Q: What does PBEsol give for trigonal Ag₂RbS₄Sb [#154]?
A: The mean atomic volume is 26.0 Å^3/atom.
As measured, it has a volume of 26.49 Å³/atom (diffraction).